First-principles data

According to DD-RSH-CAM+SOC, NbLu3O7 [Cmcm] has a computed band-gap energy of 5.42 eV. As measured, NbLu3O7 (alloy, Fm-3m) has a band gap of 3.8 eV (absorption edge in optical transmission).

At the RS-DDH level, C51H33Cl3O4S4 [P1] (at 2 GPa) shows a computed band-gap energy of 4.38 eV.

At the HSE06 level, Cd2ZnTi [P4/mmm] shows a computed band-gap energy of 0.00 eV.

At the HSE06 level, Bi2O2Se [I4/mmm] (+1.5% [100] uniaxial strain) shows a computed band-gap energy of 0.98 eV.